First-principles data

orthorhombic LiHS (Pcca) by AM05 => V/N 16.1 Å3/atom; vs experimental value: LiHS (Ama2): volume = 15.90 Å³/atom (diffraction)